## Cu2MgSiSe2S2 in Fmm2, (113) surface plane, Se-terminated, with Si beneath, from the bulk band edges
r2SCAN results
valence band maximum below the vacuum level: 5.42 eV

## LaP5 (lanthanum pentaphosphide) in P2_1/m, (001) surface plane, La-terminated, with 2 P beneath, from the bulk band edges
r2SCAN results
valence band maximum below the vacuum level: 3.51 eV

## Sr2GeO4 (strontium orthogermanate) in P2_1/c, (011) surface plane, O-terminated, with O, O and Ge beneath, from the bulk band edges
r2SCAN results
valence band maximum below the vacuum level: 6.56 eV

## MgRhF6 in R-3, (01-12) surface plane, terminated by a half layer of F, with 2 F and MgRh beneath, from the bulk band edges
r2SCAN results
valence band maximum below the vacuum level: 8.25 eV

## Sb6O7(SO4)2 in Ccc2, (110) surface plane, terminated by a half layer of O, with S (out of OS), O, O (out of OS), O, Sb, a half layer of O and Sb beneath, from the bulk band edges
r2SCAN results
valence band maximum below the vacuum level: 8.40 eV

## ordered CuAlSe0.5S1.5 in C2, (20-1) surface plane, S-terminated, with Al beneath, from the bulk band edges
r2SCAN results
valence band maximum below the vacuum level: 5.66 eV

## ordered In0.75Ga0.25N in Cm, (001) surface plane, terminated by a half layer of In, with N beneath, from the bulk band edges
r2SCAN results
valence band maximum below the vacuum level: 5.02 eV

## fibrous red phosphorus, (-221) surface plane, terminated by P (out of 6 P), with 3 P (out of 7 P), 4 P, 4 P (out of 7 P), 5 P (out of 6 P) and 8 P beneath, from the bulk band edges
HSE06 results
valence band maximum below the vacuum level: 6.03 eV

## zinc-blende BeS in F-43m, (110) surface, ending in BeS over BeS, from the bulk band edges
HSE06 results
valence band maximum below the vacuum level: 7.08 eV

## Al2Mo3O12 in Pbcn, (010) surface, ending in 4 O over Mo and 2 Mo, from the bulk band edges
HSE06 results
valence band maximum below the vacuum level: 11.07 eV

## ordered In0.125Al0.875N in Cm, (021) surface plane, InAl3N4-terminated, with N beneath, from the bulk band edges
HSE06 results
valence band maximum below the vacuum level: 6.10 eV

## Bi4CoAl7O18 in P2, (001) surface, ending in Bi (out of BiAl) over 2 O, Al (out of BiAl), O, O and CoAlO, from the bulk band edges
r2SCAN+U results
valence band maximum below the vacuum level: 5.63 eV

## BaTeS3 in Pnma, (011) surface plane, terminated by a half layer of Te, with S beneath, from the bulk band edges
r2SCAN+rVV10 results
valence band maximum below the vacuum level: 5.55 eV

## Y4Al2O9 in P21/c, (001) surface, ending in O over O and Y, from the bulk band edges
r2SCAN results
valence band maximum below the vacuum level: 6.43 eV

## Y11Nb3O24 in P1, (-112) surface plane, O-terminated, with 5 O beneath, from the bulk band edges
HSE06 results
valence band maximum below the vacuum level: 7.23 eV

## VSe4 in C2/c, (10-1) surface plane, Se-terminated, with 2 Se and Se beneath, from the bulk band edges
r2SCAN+rVV10 results
valence band maximum below the vacuum level: 5.10 eV

## C2H4O6P2Sn2 in P2_1/c, (11-1) surface plane, terminated by Sn (out of SnC), with O, O, a half layer of O, P, HO, Sn, H, H2PO2, C (out of SnC) and C beneath, from the bulk band edges
HSE06 results
valence band maximum below the vacuum level: 6.83 eV

## Ba4WN4Cl2 in P2_1/m, (001) surface plane, Ba-terminated, with Cl beneath, from the bulk band edges
HSE06 results
valence band maximum below the vacuum level: 3.36 eV

## γ-tellurium dioxide in P2_12_12_1, (010) surface plane, Te-terminated, with O beneath, from the bulk band edges
r2SCAN results
valence band maximum below the vacuum level: 5.92 eV

## WSi2O6 in C2/c, (110) surface, ending in O over WO, from the bulk band edges
HSE06 results
valence band maximum below the vacuum level: 5.21 eV

## Tb3Si2S8I in C2/c, (110) surface plane, I-terminated, with Tb beneath, from the bulk band edges
r2SCAN results
remark: 4f levels left out
valence band maximum below the vacuum level: 6.62 eV

## Fe(TeO3)F in P2_1/c, (001) surface plane, O-terminated, with Te beneath, from the bulk band edges
HSE06 results
valence band maximum below the vacuum level: 6.43 eV

## KPr(SO4)2 in P-1, (011) surface plane, K-terminated, with O beneath, from the bulk band edges
r2SCAN results
remark: 4f levels left out
valence band maximum below the vacuum level: 6.43 eV

## ordered CdSiAs0.5P1.5 in C2, (11-1) surface plane, P-terminated, with CdSi beneath, from the bulk band edges
HSE06 results
valence band maximum below the vacuum level: 5.64 eV

## Cu2CdGeSe2S2 in Fmm2, (010) surface plane, terminated by a half layer of Cu, with Se beneath, from the bulk band edges
HSE06 results
valence band maximum below the vacuum level: 5.91 eV

## ScRhZn4 in F-43m, (100) surface, ending in 2 Zn over Sc, from the bulk band edges
r2SCAN results
valence band maximum below the vacuum level: 4.32 eV

## LaY(AsO4)2 in I-4, (112) surface plane, O-terminated, with 2 O beneath, from the bulk band edges
HSE06 results
valence band maximum below the vacuum level: 8.52 eV

## zinc blende gallium nitride, (110) surface plane, GaN-terminated, with GaN beneath, from the bulk band edges
r2SCAN results
valence band maximum below the vacuum level: 6.08 eV
observed: GaN (P63mc): ionisation energy = 7.5 eV (p-type; sum of electron affinity and band gap)

## FeVO4 in Cmcm, (010) surface, ending in half a plane of Fe over 2 O, from the bulk band edges
HSE06 results
valence band maximum below the vacuum level: 9.19 eV

## Mg2SiO4 in Fd-3m, (111) surface, ending in half a plane of Mg over 4 O, from the bulk band edges
r2SCAN results
valence band maximum below the vacuum level: 4.54 eV

## Sb2Se3 (antimony selenide) in R-3c, (0001) surface plane, Sb-terminated, with 3 Se beneath, from the bulk band edges
r2SCAN+rVV10 results
valence band maximum below the vacuum level: 3.87 eV
observed: Sb2Se3 (orthorhombic, Pbnm setting, Pnma): ionisation energy = 5.13 eV ((100) face, XPS valence band edge and secondary electron cut-off)

## SrHfO3 (strontium hafnate) in Cmcm, (001) surface plane, O-terminated, with Hf2O2 beneath, from the bulk band edges
r2SCAN results
valence band maximum below the vacuum level: 5.97 eV